First-principles data

compound & space group & system & theory & remark & mean atomic volume [Å3/atom] & experiment \\
\hline
Mg3WPt12 & P4/mmm & - & SevenNet-l3i5 (machine-learned potential) & - & 15.6 & - \\
C$_{5}$H$_{4}$Br$_{2}$OS$_{2}$ & C2/c, monoclinic & at a pressure of 1 GPa & rVV10 & - & 13.9 & C5H4Br2OS2 (C2/c) at ambient pressure: volume = 15.00 Å³/atom (100 K, diffraction) \\
RuZr$_{6}$O & P$\bar{1}$, triclinic & - & r2SCAN & - & 19.2 & - \\
Sn$_{4}$Co$_{3}$ & C2/m, monoclinic & magnetic ordering: ferromagnetic & PBEsol & - & 17.2 & - \\
Y2TiIr3 & P4/mmm & - & LDA & - & 17.2 & - \\
BiAs$_{3}$Se$_{6}$ & P2$_{1}$/m, monoclinic & biaxial ε$_{∥}$ = -1.5%, (001) plane & PBEsol & doubtful: it relaxed to a cell whose proportions differ from the given one's by over 8% & 24.3 & - \\
cubic cadmium selenide & F$\bar{4}$3m, cubic & biaxial ε$_{∥}$ = +0.8%, (110) plane & PET-OMAD-S (machine-learned potential) & - & 28.4 & unstrained CdSe (P63mc): volume = 28.05 Å³/atom (diffraction) \\
Lu$_{6}$Se$_{5}$ & C2/m, monoclinic & - & PET-OMat-S (machine-learned potential) & - & 23.6 & - \\
PtSeO$_{4}$ & Cmcm, orthorhombic & - & r2SCAN & - & 12.0 & - \\
VPbF$_{6}$ & R$\bar{3}$, rhombohedral & - & PET-OMat-S (machine-learned potential) & - & 19.1 & - \\
RuCo2Ni2Si10 & R3m & at 3 GPa & MS-B86bl & - & 13.0 & - \\
Co$_{2}$MnGe & Fm$\bar{3}$m, cubic & biaxial ε$_{∥}$ = -3%, (001) plane & r2SCAN & - & 11.2 & - \\
antimony trioxide (Sb$_{2}$O$_{3}$) & Pmmn, orthorhombic & - & rev-vdW-DF2 & - & 17.0 & Sb2O3 (Fd-3m): volume = 17.10 Å³/atom (diffraction) \\
V$_{3}$HfO$_{6}$ & R$\bar{3}$, rhombohedral & - & HSE06 & - & 11.7 & - \\
Mo2SSe3 & Cm & - & HSE06+D3 & - & 19.4 & - \\
ordered Cd$_{0.75}$Zn$_{0.25}$Se$_{0.25}$Te$_{0.75}$ & P3m1, trigonal & - & r2SCAN0 & - & 31.5 & - \\
ordered Cs$_{0.5}$Li$_{0.5}$O$_{4}$Br$_{0.5}$Cl$_{0.5}$ & R3m, rhombohedral & - & HSE06 & - & 16.6 & - \\
Ru$_{6}$TaTi$_{5}$ & Cmmm, orthorhombic & - & PET-OMat-S (machine-learned potential) & - & 14.9 & - \\
rock-salt lithium chloride & - & - & rev-vdW-DF2 & - & 16.7 & volume = 17.00 Å³/atom (diffraction) \\
Hg$_{4}$Cd$_{2}$S$_{3}$Se$_{3}$ & Cm, monoclinic & - & PBEsol & - & 27.0 & - \\
TaNi7 & Fm-3m & +3% uniaxial strain along [110] & SevenNet-0 (machine-learned potential) & - & 11.7 & - \\
Sr2CoAl & R3m & - & PBEsol & - & 30.6 & - \\
YScTe4 & C2/c & - & r2SCAN & - & 29.7 & - \\
PdInSn4 & P4/mmm & - & HSE06 & - & 26.3 & - \\